With SCAN, we obtain for CuAu-ordered GaAs₀.₅Sb₀.₅ a volume of 26 Å³/atom.

With PBEsol, we obtain for Cu2InAlO4 [P2/m] a volume of 12 Å³/atom.

With r2SCAN, we obtain for monoclinic lutetium oxyfluoride a volume of 13 Å³/atom.

Calculations on Cr₂Ni₅Pt [I4/mmm, No. 139] with PBEsol yield a volume of 11 Å³/atom.

With r²SCAN+rVV10, we obtain for Cu₃In [I4/mmm, No. 139] a volume of 14 Å³/atom.

Calculations on Pd₂CuAl [P4/mmm, No. 123] with r²SCAN+rVV10 yield a volume of 13 Å³/atom.

Calculations on BaSrCa₂Zn [P4/mmm, No. 123] with PBEsol yield a volume of 43 Å³/atom.

With AM05, we obtain for HfRh₃B [Pm3̄m, No. 221] a volume of 13 Å³/atom.

With r2SCAN, we obtain for TiNbAu [P4/nmm, No. 129] (at p = 16 GPa) a volume of 16 Å³/atom.

Calculations on solid hydrogen peroxide (HO) [P41212] (+2.4% biaxial strain in the (110) plane) with r²SCAN+D3(BJ) (remark: doubtful: two programs disagree under rVV10) yield a volume of 8 Å³/atom. In the lab, unstrained HO (P41212) shows a volume of 8.24 Å³/atom (diffraction).

Calculations on BaCaAs2 [P-6m2] (+2% uniaxial strain along [1-100]) with HSEsol+SOC yield a volume of 31 Å³/atom.

With SG4, we obtain for Hf₂WAl₃ [R3̄m, No. 166] (ε_[0001] = -1.5%, uniaxial) a volume of 17 Å³/atom.

With r²SCAN+D3(BJ), we obtain for Rb2HfI6 [R-3] a volume of 42 Å³/atom.

With rSCAN, we obtain for Ti2IrAl5 [C222] a volume of 15 Å³/atom.

Calculations on Ta₄ZrNb [P2/m, No. 10] with PBEsol yield a volume of 18 Å³/atom.

Calculations on LaYCu2Se4 [P-3m1] with PBEsol yield a volume of 30 Å³/atom.

With vdW-DF-cx, we obtain for ordered Zr₀.₂₅Ti₀.₇₅Si [Cm, No. 8] a volume of 15 Å³/atom.

Calculations on InAl₂As₂Sb [Imm2, No. 44] with HSE06 yield a volume of 27 Å³/atom.

With r²SCAN+rVV10, we obtain for AlSCl [R3m] a volume of 23 Å³/atom.

Calculations on Ti₅CN₄ [P6̄m2, No. 187] with PBEsol yield a volume of 10 Å³/atom.

Calculations on L12 PdCu3 [Pm-3m] (at 3 GPa) with LDA yield a volume of 12 Å³/atom. Experimentally, PdCu3 (Pm-3m) at ambient pressure has a volume of 12.56 Å³/atom (diffraction).

With optPBE-vdW, we obtain for Hf₅Pt₃ [P4̄m2, No. 115] (ε_[001] = +3%, uniaxial) a volume of 19 Å³/atom.

With PET-OMAD-S (machine-learned potential), we obtain for Li₂LaBiTe₄ [P2/m, No. 10] a volume of 29 Å³/atom.

Calculations on ordered Hf₀.₅Zr₀.₅O₂ [P4̄m2, No. 115] (at p = 10 GPa) with r2SCAN yield a volume of 11 Å³/atom.

Calculations on ordered Cd₀.₅Hg₀.₅Te [P4̄m2, No. 115] with r2SCAN yield a volume of 35 Å³/atom.

With PBEsol, we obtain for MgBiO₃ [R3, No. 146] a volume of 13 Å³/atom.

Calculations on Ta₂AlCo₅ [C222, No. 21] with EAM (force field) yield a volume of 13 Å³/atom.

Calculations on Ga₂Sb₂TeS₃Se₂ [P1, No. 1] with PBEsol yield a volume of 28 Å³/atom.

Calculations on V₂In [I4/mmm, No. 139] ((001) biaxial strain, ε = -1%) with r2SCAN yield a volume of 16 Å³/atom.

With PBEsol, we obtain for ordered InP₀.₆As₀.₄ [I4̄m2, No. 119] a volume of 26 Å³/atom.

Calculations on CsGeTeS₂ [P1, No. 1] with r2SCAN yield a volume of 36 Å³/atom.

Calculations on Hg₄Zn₂SeTe₅ [Cm, No. 8] with r2SCAN yield a volume of 32 Å³/atom.